Al<sub>3</sub>C<sub>5</sub>Ta<sub>3</sub> [Cm, no. 8] by MACE-MPA-0 (machine-learned potential) → volume 11.5 Å³ per atom
HfO<sub>4</sub>Sn [P2<sub>1</sub>/m, no. 11] by MACE-MPA-0+D3(BJ) (machine-learned potential) → volume 11.5 Å³ per atom
S<sub>3</sub>Sb<sub>2</sub> [C2/m, no. 12] by r2SCAN+D3(BJ) → volume 25.4 Å³ per atom [lab value: S3Sb2 (Pnma): volume = 24.30 Å³/atom (diffraction)]
ZrO2 [P42/nmc] by MACE-MPA-0+D3(BJ) (machine-learned potential) → volume 11.5 Å³ per atom [lab value: volume = 11.13 Å³/atom (diffraction)]
As<sub>4</sub>CdGe<sub>2</sub>Mg [I-4, no. 82] by DFT-PBE → volume 25.9 Å³ per atom
Ge<sub>5</sub>Sn<sub>3</sub> [P-43m, no. 215] by GFN1-xTB (tight binding) → volume 27.1 Å³ per atom
In<sub>3</sub>O<sub>6</sub>Sc [R3, no. 146] by SevenNet-0 (machine-learned potential) → volume 13.0 Å³ per atom
NbO<sub>5</sub>P [P4/nmm, no. 129] by MACE-MPA-0 (machine-learned potential) → volume 12.8 Å³ per atom [lab value: NbO5P (P4/n): volume = 11.97 Å³/atom (298 K, diffraction)]
LiH [Fm-3m] by PET-OMat-S (machine-learned potential) → volume 8.0 Å³ per atom [lab value: volume = 8.16 Å³/atom (diffraction)]
ZnSiPAs [Cc] by DFT-r2SCAN → volume 20.1 Å³ per atom
Br<sub>3</sub>Cl<sub>3</sub>Cs<sub>2</sub>GeSn [Pmmm, no. 47] by PET-OMat-S (machine-learned potential) → volume 35.7 Å³ per atom
AlInN<sub>4</sub>Sc<sub>2</sub> [C2/m, no. 12] by DFT-PBE → volume 11.1 Å³ per atom